When unstrained CdSe (zincblende, F-43m) is measured, the zone-centre TO phonon is 169 cm⁻¹ (300 K). Within PBEsol, CdSe (F-43m) (with the lattice vectors of CdS) (remark: without LO-TO splitting) is found to have a top zone-centre optical mode of 209 1/cm.
AgO<sub>4</sub>I (I-42m) ((001) in-plane biaxial strain of +2%) was studied in vdW-DF (remark: without LO-TO splitting), where its top zone-centre optical mode equals 649 1/cm.
Within PBEsol, HgCdMgS<sub>3</sub> (P3m1) (remark: without LO-TO splitting) is found to have a top zone-centre optical mode of 349 1/cm.
YLaO<sub>3</sub> (P3m1) ((10-10) in-plane biaxial strain of -1.5%) was studied in LDA (remark: without LO-TO splitting), where its top zone-centre optical mode equals 518 1/cm.
ordered InSb<sub>0.75</sub>P<sub>0.25</sub> (P-43m) (uniaxial [110] strain of -0.75%) was studied in MACE-MPA-0+D3(BJ) (machine-learned potential) (remark: without LO-TO splitting), where its top zone-centre optical mode equals 290 1/cm.
SnTiSi<sub>2</sub>O<sub>8</sub> (Pmmm) was studied in PBEsol (remark: without LO-TO splitting), where its top zone-centre optical mode equals 895 1/cm.
Cu<sub>2</sub>NiCo (P3m1) was studied in PET-OMat-S (machine-learned potential) (remark: without LO-TO splitting), where its top zone-centre optical mode equals 293 1/cm.
In experiments on PbO2 (P42/mnm), the highest zone-centre phonon is 653 cm⁻¹ (Raman). β-PbO2 (P42/mnm) was studied in PBEsol (remark: without LO-TO splitting), where its top zone-centre optical mode equals 613 1/cm.